Simulation summary

| Compound | Symmetry | Case | Functional | Remark | Result | expt. |
|---|---|---|---|---|---|---|
| GaAl2 | C2/c | at 8 GPa | PET-OMAD-S (machine-learned potential) | - | cell volume per atom 15.1 A^3/atom | - |
| CrLiS2 | C2/m, #12 | +1% uniaxial strain along [001] | GGA-PBEsol | - | largest local spin magnetic moment μ_spin 2.658 Bohr magnetons; elastic strain energy 0.385 meV atom⁻¹; uniaxial stress σ (positive in tension) 0.957 GPa | unstrained CrLiS2 (P-3m1): ordered moment = 2.26 μB (powder, for Cr, neutron diffraction) |
| cubic CaNbO3 | - | - | PET-OMAD-S (machine-learned potential) | - | cell volume per atom 12.6 A^3/atom | - |
| CN3Zr4 | R-3m, #166 | +1.2% biaxial strain in the (0001) plane | PET-OMat-S (machine-learned potential) | - | elastic strain energy 4.693 meV atom⁻¹; avg. in-plane stress (+ = tension) 5.040 GPa | - |
| Ga2HgTe4 | I-4, #82 | - | PET-MAD-S 1.6 (machine-learned potential) | - | cell volume per atom 32.7 A^3/atom | - |
| PtSeTe | P3m1, #156 | - | PET-MAD-S 1.6 (machine-learned potential) | doubtful: it includes the strain energy of another functional's geometry | E_f -0.42 eV per atom | - |
| fluorite-type AuIn2 | - | +1% biaxial strain in the (001) plane, other dimensions held | rSCAN | - | D(E) averaged from about 0.2 eV below to about 0.2 eV above E_F 0.336 states/eV per atom; average v_F 11.90 10⁵ m/s | - |
| MoS8Sn2W | Pmm2, #25 | -3% uniaxial strain along [100] | PBE+D3(BJ) | - | unit-cell parameter a 3.266 Å; lattice parameter b 11.13 Å; length of lattice vector c 6.418 Å; theoretical density 5.505 g/cc; avg. NN distance r_NN 2.438 Å; shortest Mo–X distance (X in the first shell) 2.374 Å | - |